Compound  Symmetry  Case  Functional  Result  expt.
Rh4Ge3Sb  Pm  -  r2SCAN  unscreened Drude plasma energy 3.61 eV; lowest bare plasma energy over all polarisations 1.86 eV; position of the lowest plasmon resonance 19.59 eV; absorptance averaged over the solar spectrum in the opaque limit 50 %; VLT (10 nm film) 21 %; width of the photon-energy range with hyperbolic dispersion 0.16 eV  -
LaMgSn6  P4/mmm  -  r2SCAN  Fermi-level DOS projected onto La 5d orbitals (per eV per La atom) 0.62; Fermi-level DOS projected onto La 4f orbitals (per eV per La atom) 0.14; Fermi-level DOS projected onto Sn 5s orbitals (per eV per Sn atom) 0.067; Fermi-level DOS projected onto Sn 5p orbitals (per eV per Sn atom) 0.37  -
L10 PtZn  -  -  r2SCAN  ε1 at 633 nm -5.7; ε″(633 nm) 15  -
Ag2CdS4Si  I-42m  -  r2SCAN  electron DOS mass mde 0.22 m_e; NC (300 K) 2.6e+18 cm^-3; CB1–CB2 separation 1.63 eV; effective hole mass 1.2 m_e; mdh* 3.0 m_e; effective density of states for holes at T = 300 K 1.3e+20 cm^-3  -
GaMgN  P4/nmm  -  r2SCAN  ⟨q_Bader⟩(Mg) 1.71 e; ⟨q_Bader⟩(Ga) 0.36 e; ⟨q_Bader⟩(N) -2.07 e  -
Sr3Au4Al7  C2/m  -  r2SCAN  atomic volume 21 Å3/atom  -
AsFeNi6  P4/mmm  -  r2SCAN  volume-normalized absorption cross section of a small nanosphere in water (400–700 nm) 14 μm²/μm³; volume-normalized absorption cross section of a small nanosphere in water (700–1350 nm) 3.0 μm²/μm³  -
MgPd4Ti2Zn  R-3m  -  r2SCAN  ⟨q_Bader⟩(Mg) 1.58 e; ⟨q_Bader⟩(Ti) 1.52 e; ⟨q_Bader⟩(Pd) -1.22 e; ⟨q_Bader⟩(Zn) 0.26 e  -
Br4I2ThTl2  C2/m  -  r2SCAN+rVV10 shifted to the HSE06 gap  RI at 589 nm (along b) 2.13; 589 nm index of refraction with vibration direction approximately normal to (100) 2.16; refractive index n for 589 nm light polarised at 3° to the c axis 2.17  -
BiLa4Se2Sn  P2/m  -  r2SCAN+rVV10  ΔHf -1.7 eV/atom  -
Al2Co2IrMn2Rh  P-4m2  -  r2SCAN  Al-site Vzz 0.23 ×10²¹ V/m²; EFG asymmetry parameter η at the Al site 0.98; Al quadrupolar coupling magnitude 0.823 MHz; highest nuclear quadrupole resonance frequency of aluminum 0.218 MHz  -
Nb3SbTe3  P63/m  -  r2SCAN+rVV10  minimum Nb–Te interatomic distance 2.77 Å; minimum Nb–Sb interatomic distance 2.84 Å  -
Ba2Bi2Sn  Cmc21  -  r2SCAN+rVV10  mean atoms-in-molecules (AIM) basin volume for Ba 30.9 Å^3; mean atoms-in-molecules (AIM) basin volume for Sn 36.2 Å^3; mean atoms-in-molecules (AIM) basin volume for Bi 50.1 Å^3  -
Sc5Ru6Al  Immm  -  r2SCAN  number of 3d electrons per scandium atom in filled states 1.8; centre of gravity of the occupied Sc 3d states with respect to the Fermi energy -1.86 eV; number of 4d electrons per ruthenium atom in filled states 7.6; centre of gravity of the occupied Ru 4d states with respect to the Fermi energy -1.69 eV; number of 3p electrons per aluminum atom in filled states 2.1; centre of gravity of the occupied Al 3p states with respect to the Fermi energy -2.94 eV  -
CoMnAlO4  P4122  -  r2SCAN+U  minimum Al–O interatomic distance 1.87 Å; minimum Mn–O interatomic distance 1.94 Å; minimum Co–O interatomic distance 1.96 Å  -
Ca3Ge3Zn  C2/m  -  r2SCAN  resistivity × MFP, worst axis 114 ×10⁻¹⁶ Ω m²  -
CoFNa2O4P  Pbcn  -  r2SCAN+U  atomic volume 12 Å3/atom  volume 11.75 Å³/atom (298 K, diffraction)
H9NSi3  P-1  -  r2SCAN+rVV10  atomic volume 11 Å3/atom  volume 12.51 Å³/atom (diffraction)
Ag6Au2Zn  C2/m  -  r2SCAN  average interband ε₂ between 800 and 2500 nm 23  -
NbSbTi  Pnma  Sb-121 Moessbauer spectrometry  r2SCAN  antimony isomer shift referenced to InSb 2.29 mm/s; electric quadrupole interaction parameter eQV_zz for antimony -2.54 mm/s; Sb-site Vzz 5.79 ×10²¹ V/m²; EFG asymmetry parameter η at the Sb site 0.88  -
B2O6PuSr  R-3  -  r2SCAN+U  hull distance 51 meV/atom; density ρ 5.62 g/cm3  -
LiPbCeSe3  P21/m  -  r2SCAN+rVV10  calculated Eg (direct) 0.98 eV; calculated SOC-corrected band gap 0.89 eV  -
Na3PoS2  Ibam  -  r2SCAN+rVV10  imaginary part of the dielectric constant due to interband transitions at 0.5 eV 5.8; imaginary part of the dielectric constant due to interband transitions at 0.75 eV 1.2; imaginary part of the dielectric constant due to interband transitions at 1 eV 1.4; imaginary part of the dielectric constant due to interband transitions at 1.25 eV 1.3; imaginary part of the dielectric constant due to interband transitions at 1.5 eV 2.5; imaginary part of the dielectric constant due to interband transitions at 2 eV 2.9  -
Sc2Y  Cm  -  r2SCAN  atomic volume 28 Å3/atom  -